GaBa2O3Br (P4/nmm) by r²SCAN+D3(BJ) => cell volume per atom 18.5 Å³ per atom
ZnHg2Cu3 (P-3m1) by PET-OMat-S (machine-learned potential) => cell volume per atom 15.6 Å³ per atom
ZrOSe (P4/nmm) by GGA-PBEsol => cell volume per atom 14.6 Å³ per atom
RhSn2 (I4/mcm) by MACE-MPA-0 (machine-learned potential) => cell volume per atom 20.1 Å³ per atom [experiment: volume = 19.25 Å³/atom (diffraction)]
SrSbAs2 (C2/m) by r²SCAN => cell volume per atom 28.6 Å³ per atom
GaAlTe3 (gallium aluminum telluride) (Cc) by LDA => cell volume per atom 30.3 Å³ per atom
SnMnCu2SSe3 (Cm) by GGA-PBEsol => cell volume per atom 22.0 Å³ per atom
Ca2Zn2SiGa (P-6m2) by SG4 => cell volume per atom 20.4 Å³ per atom